ZrRuSi (P-62m): calculated and measured properties

Band gap: calculated: LDA 0.00 eV; SG4 0.00 eV; vdW-DF-C09 0.00 eV; PBE 0.00 eV; TPSS 0.00 eV; revTPSS 0.00 eV; SCAN 0.00 eV; PBEsol 0.00 eV; PBEsol+DMFT 0.00 eV; WC 0.00 eV; MVS 0.00 eV; r²SCAN 0.00 eV; HISS+SOC 0.00 eV; HSE06 0.00 eV | experiment: 0 eV (Fe2P type, a metal, no gap)
Lattice constant c: calculated: PBE 3.709 Å; PBEsol 3.665 Å; r²SCAN 3.697 Å | experiment: 3.672 Å; 3.672 Å (diffraction)
Volume: calculated: SCAN 15.67 Å³/atom; HSE06 15.67 Å³/atom; SG4 15.58 Å³/atom; MACE-MPA-0 (machine-learned potential) 16.16 Å³/atom; r²SCAN 15.87 Å³/atom; PET-MAD-S 1.6 (machine-learned potential) 15.85 Å³/atom; revTPSS 15.69 Å³/atom; PET-OMat-S (machine-learned potential) 16.04 Å³/atom; MS-B86bl 15.86 Å³/atom; PBE 16.03 Å³/atom; TM 15.72 Å³/atom; PBEsol 15.58 Å³/atom; PET-OMAD-S (machine-learned potential) 15.56 Å³/atom; r2SCAN+rVV10 15.77 Å³/atom | experiment: 15.78 Å³/atom (diffraction)
Lattice constant a: calculated: PBE 6.702 Å; PBEsol 6.643 Å; r²SCAN 6.68 Å | experiment: 6.684 Å (Fe2P type, 298 K); 6.684 Å (diffraction)